DFT results

* Mn4CdO8 (C2/m): MACE-MPA-0 (machine-learned potential) minimum optical phonon frequency ω_min at the Γ point (imaginary modes negative) 69.76 1/cm
* ordered ZnS0.625Se0.375 (P3m1, #156): Stillinger-Weber (force field) minimum optical phonon frequency ω_min at the Γ point (imaginary modes negative) 31.64 1/cm
* ordered Cd0.6Hg0.4S0.6Se0.4 (R3m, #160), -1.5% biaxial strain parallel to (0001), zero out-of-plane strain: GGA-PBE minimum optical phonon frequency ω_min at the Γ point (imaginary modes negative) 17.38 1/cm
* ordered AsSbSe0.5Te2.5 (Cm, #8): PET-OMAD-S (machine-learned potential) minimum optical phonon frequency ω_min at the Γ point (imaginary modes negative) 32.10 1/cm
* NaBiSn2O6 (P4mm, #99): MACE-MPA-0 (machine-learned potential) minimum optical phonon frequency ω_min at the Γ point (imaginary modes negative) -72.55 1/cm
* Hf4AlN3 (P63/mmc, #194): PET-OMAD-S (machine-learned potential) minimum optical phonon frequency ω_min at the Γ point (imaginary modes negative) 35.73 1/cm
* MgZn2S3 (P3m1, #156): PET-OMAD-S+D3(BJ) (machine-learned potential) minimum optical phonon frequency ω_min at the Γ point (imaginary modes negative) 56.30 1/cm
* zinc-blende Sn0.5Ge0.5, +3% biaxial strain parallel to (001), zero out-of-plane strain: DFT-LDA minimum optical phonon frequency ω_min at the Γ point (imaginary modes negative) 220.1 1/cm
* Cs4TiSnI12 (R-3m, #166): MACE-MPA-0 (machine-learned potential) minimum optical phonon frequency ω_min at the Γ point (imaginary modes negative) 12.68 1/cm
* CaHgSb (P-62m, #189): MACE-MPA-0 (machine-learned potential) minimum optical phonon frequency ω_min at the Γ point (imaginary modes negative) -28.14 1/cm
* t-Te: PBE+D3(BJ) minimum optical phonon frequency ω_min at the Γ point (imaginary modes negative) 80.88 1/cm
* hcp Fe (P63/mmc, #194): GGA-PBEsol minimum optical phonon frequency ω_min at the Γ point (imaginary modes negative) 246.4 1/cm
* SnGeSi6 (P-42m): PET-OMat-S (machine-learned potential) minimum optical phonon frequency ω_min at the Γ point (imaginary modes negative) 79.75 1/cm
* ordered Ga0.5Al0.5Sb (P3m1, #156): RPBE minimum optical phonon frequency ω_min at the Γ point (imaginary modes negative) 40.12 1/cm
* α-rhombohedral B: CHGNet 0.3.0 (machine-learned potential) minimum optical phonon frequency ω_min at the Γ point (imaginary modes negative) 88.30 1/cm
* Mg3SbBi (P3m1, #156), (0001) plane strained biaxially by -0.8%: GGA-PBEsol minimum optical phonon frequency ω_min at the Γ point (imaginary modes negative) 66.15 1/cm
* BaMgSTe (R3m, #160): SevenNet-l3i5+D3(BJ) (machine-learned potential) minimum optical phonon frequency ω_min at the Γ point (imaginary modes negative) 74.28 1/cm
* Sc2O3 (R-3c, #167): PET-OMat-S (machine-learned potential) minimum optical phonon frequency ω_min at the Γ point (imaginary modes negative) 190.0 1/cm
* SnSi3O8 (C2): GGA-PBE minimum optical phonon frequency ω_min at the Γ point (imaginary modes negative) 69.80 1/cm
* Mg2GeO4 (P-3m1, #164), (0001) plane strained biaxially by +1%: GGA-PBE minimum optical phonon frequency ω_min at the Γ point (imaginary modes negative) 126.0 1/cm, mean high-frequency relative permittivity 3.140, polarization-averaged long-wavelength refractive index 1.772, Δn (n_e − n_o) 0.068 [experiment: unstrained Mg2GeO4 (Fd-3m): refractive index = 1.769 (powder, at 589 nm, grain immersion in white light)]
* L12 Pd3Sn (Pm-3m): GGA-PBEsol minimum optical phonon frequency ω_min at the Γ point (imaginary modes negative) 114.1 1/cm
* In3PSb2 (P3m1, #156): PET-OMat-S (machine-learned potential) minimum optical phonon frequency ω_min at the Γ point (imaginary modes negative) 27.13 1/cm
* AgTaO3 (Pm-3m, #221): PET-MAD-S 1.6 (machine-learned potential) minimum optical phonon frequency ω_min at the Γ point (imaginary modes negative) -32.05 1/cm
* L10 NiCu (P4/mmm, #123), (001) plane strained biaxially by -0.8%: r²SCAN minimum optical phonon frequency ω_min at the Γ point (imaginary modes negative) 194.8 1/cm
* WZ GaAs, uniaxial strain ε = +0.75% along [0001]: PW91 minimum optical phonon frequency ω_min at the Γ point (imaginary modes negative) 57.17 1/cm
* CoCu (P63/mmc, #194): EAM (force field) minimum optical phonon frequency ω_min at the Γ point (imaginary modes negative) 89.30 1/cm
* IrPt3Al6 (P3m1, #156): PET-OMat-S (machine-learned potential) minimum optical phonon frequency ω_min at the Γ point (imaginary modes negative) 65.83 1/cm
* HfS2 (P-3m1, #164), same cell size and shape as PtS2: PBE+D3(BJ) minimum optical phonon frequency ω_min at the Γ point (imaginary modes negative) 221.3 1/cm
* YGaN2 (P4/mmm, #123): GGA-PBE minimum optical phonon frequency ω_min at the Γ point (imaginary modes negative) -258.0 1/cm
* TiGeO4 (Cmmm, #65): GGA-PBEsol minimum optical phonon frequency ω_min at the Γ point (imaginary modes negative) 111.1 1/cm
* ordered CdS0.5Te0.5 (P-4m2, #115), (110) plane strained biaxially by +1%: GGA-PBE minimum optical phonon frequency ω_min at the Γ point (imaginary modes negative) 41.81 1/cm
* high-temperature tetragonal NbPO5, (001) plane strained biaxially by -3%: PET-OMat-S (machine-learned potential) minimum optical phonon frequency ω_min at the Γ point (imaginary modes negative) -111.4 1/cm